At the PBE+D3(BJ) level, TaW2MoS8 in Pmm2 shows a V/N of 17.6 Å³/atom.
According to SevenNet-0 (machine-learned potential), alpha-quartz GeO2 in P3221 has a G_VRH of 25.76 GPa, a modulus of elasticity (Hill average) of 62.05 GPa, a C11 of 55.60 GPa, a C12 of 15.99 GPa, a C13 of 22.11 GPa and a C33 of 95.04 GPa. In the lab, it shows a C11 of 64 GPa (single crystal, Brillouin scattering), a C12 of 22 GPa (single crystal, Brillouin scattering), a C13 of 32 GPa (single crystal, Brillouin scattering) and a C33 of 118 GPa (single crystal, Brillouin scattering). In the lab, GeO2 (amorphous, glass) shows a Young's modulus of 43.3 GPa. In the lab, GeO2 (amorphous, vitreous) shows a shear modulus of 18.1 GPa (298 K).
According to PET-OMat-S (machine-learned potential), InGaAl2N4 in P-42m (+0.8% uniaxial strain along [001]) has a V/N of 12.2 Å³/atom.
At the GFN1-xTB (tight binding) level, Ni3IrSi4 in Cc, No. 9 shows a lowest Γ-point phonon frequency excluding acoustic modes (imaginary reported as negative) of 64.29 cm^-1.
At the WC level, ZrN in Fm-3m, No. 225 (on the lattice of NbN) (remark: doubtful) shows an average Fermi velocity of 11.41 10⁵ m/s.
At the DFT-PBEsol level, orthorhombic tridymite (SiO2) in C222_1, No. 20 (-2% biaxial strain in the (001) plane) shows a longest O–neighbour distance in the first coordination sphere of 1.622 Å and an out-of-plane strain ε⊥ for the (001) orientation of 0.072 %.
At the DFT-PBE level, AgCu2Ni in P4/mmm, No. 123 (on the lattice of NiCu2Zn) (remark: doubtful) shows an average Fermi velocity of 5.265 10⁵ m/s.
According to DFT-PBEsol, NbAlPb2O6 in Pmm2, No. 25 has a calculated minimum vertical band gap of 1.458 eV.
According to DFT-PBEsol, Ni in Fm-3m, No. 225 (+1.6% uniaxial strain along [001], other dimensions held) has an electronic density of states near the Fermi level (within about 0.2 eV) of 1.679 states/eV per atom, an average Fermi velocity of 2.808 10⁵ m/s, a spin polarisation in the vicinity of the Fermi level of -79.69 %, a largest local spin magnetic moment μ_spin of 0.632 μ_B, an energy difference ΔE with respect to the unstrained lattice of 2.398 meV/atom and a uniaxial stress (tension positive) of 4.846 GPa. Experiment gives unstrained Ni (Fm-3m) an ordered moment of 0.62 μB (for Ni, neutron scattering).
At the DFT-PBE level, WTiO5 in Pmn2_1, No. 31 shows a longest W–neighbour distance in the first coordination sphere of 2.182 Å.
According to GFN1-xTB (tight binding), zinc-blende GeC in F-43m, No. 216 has a B0 of 159 GPa.
At the GFN1-xTB (tight binding) level, wurtzite InAs shows a G_VRH of 14.89 GPa, a modulus of elasticity (Hill average) of 40.84 GPa, a C11 of 73.66 GPa, a C12 of 44.07 GPa, a C13 of 37.70 GPa and a C33 of 90.80 GPa. When InAs (F-43m) is measured, the shear modulus is 28 GPa and the Young's modulus is 76 GPa (polycrystal).